Crystal & Symmetry & System & Method & Remark & Result & observed \\
\hline
SrCu$_2$N$_2$ & No. 10 & -0.75% (010) biaxial strain & DFT (PBE) & - & computed band gap 0.00 eV & - \\
AgCu$_2$In & No. 123 & - & DFT (LDA) & - & lowest optical phonon frequency at Γ (imaginary shown as negative) 56.40 1/cm & - \\
karrooite (magnesium dititanate) & No. 63 & (100)-plane biaxial strain: +2%, cell clamped out of plane & GFN1-xTB (tight binding) & - & directional harmonic mean hole mass ⟨1/m$_h$*⟩⁻¹ 0.751 m₀; E(ε) − E(0) 5.531 meV/atom; ⟨σ$_∥$⟩ (tension positive) 4.259 GPa & - \\
WMo$_5$ & No. 123 & - & DFT (r2SCAN) & doubtful & density of states N(E) averaged over approximately E$_F$ ± 0.2 eV 0.485 states/eV per atom & - \\
zirconium germanate (ZrGeO$_4$) & No. 113 & - & rigid-ion Morse (force field) & - & K$_0$ 266 GPa & ZrGeO4 (I41/a): bulk modulus = 238 GPa (high-pressure angle-dispersive powder X-ray diffraction) \\
In2GaAlSb4 & Cm & - & DFT (r2SCAN) & - & electron effective mass 0.03 m₀ & - \\
wurtzite aluminum phosphide & No. 186 & - & B3PW91 & - & computed smallest direct gap 3.737 eV & AlP (zincblende, F-43m): smallest direct gap = 3.63 eV (4 K, optical) \\
CrPC & No. 166 & at 2 GPa & vdW-DF-cx & - & density of states N(E) averaged over approximately E$_F$ ± 0.2 eV 0.678 states/eV per atom & - \\